Calculated properties

Calculations on Ga₅AlP₂Sb₄ (P3m1, No. 156) with PET-OMAD-S (machine-learned potential) yield a bulk modulus B of 56 GPa.

With HSE06, we obtain for LaScIn2O6 (R-3) (+1.6% uniaxial strain along [11-20]) a calculated minimum vertical band gap of 4.462 eV.

Calculations on BaGaAs (barium gallium arsenide) (P3m1, No. 156) (on the lattice of BaGaSb) with PBEsol (remark: doubtful) yield a direction-averaged optical dielectric constant of 22.55 and a long-wavelength index of refraction (isotropic average) of 4.748.

With r2SCAN, we obtain for CsKCd2P2 (P-3m1) an E_form of -0.46 eV/atom.

With OFR2, we obtain for the Zr-Ni compound ZrNi₅ (Cmmm, No. 65) (+1.6% uniaxial strain along [010]) a mean atomic volume of 12.0 Å³/atom.

Calculations on In2AlP2As (I-4m2) with PBEsol yield a polycrystalline shear wave velocity of 2.744 km s⁻¹ and a θ_D from elastic constants of 314.1 K.

Calculations on ordered SrS₀.₂₅Se₀.₇₅ (P4/mmm, No. 123) with DSH yield a calculated minimum vertical band gap of 3.918 eV.

Calculations on Te₄As₃PSe₂ (Cm, No. 8) with r²SCAN+D3(BJ) yield a crystal density of 5.884 g/cm^3, a mean NN distance of 2.696 Å, a cell length a of 19.75 Å, a lattice parameter b of 3.912 Å, a c lattice constant of 6.797 Å and a β (conventional cell) of 96.70 degrees.

Measurements on unstrained CuBiW2O8 (P1) find a volume of 13.12 Å³/atom (diffraction). With PET-MAD-S 1.6 (machine-learned potential), we obtain for CuBiW₂O₈ (copper bismuth tungsten oxide) (P1, No. 1) (+1% biaxial strain in the (001) plane) a mean atomic volume of 13.4 Å³/atom.

Calculations on GaAlB₂As₂P₂ (Pm, No. 6) with PBEsol yield a G_H of 67.59 GPa, an aggregate Young's modulus Y (VRH) of 165.4 GPa, a highest Γ-point phonon frequency of the simulation cell of 680.3 cm-1, a ΔH_mix relative to GaAlB₂P₄ (Pm) and GaAlB₂As₄ (Pm) of 11.05 meV atom⁻¹, a Hill-averaged Poisson ratio of 0.224 and an empirical-model Hv of 10.21 GPa.

With LDA, we obtain for the Ru-Pt compound RuPt (P4/mmm, No. 123) a density of electronic states g(E) within roughly 0.2 eV on either side of the Fermi level of 1.294 states/eV per atom and an average electron speed at the Fermi level of 4.992 10⁵ m/s.

With r2SCAN, we obtain for SrLaO₄ (strontium lanthanum oxide) (Cm, No. 8) (+2.25% biaxial strain in the (100) plane, other dimensions held) a strain energy of 7.512 meV atom⁻¹ and an avg. in-plane stress (+ = tension) of 3.113 GPa.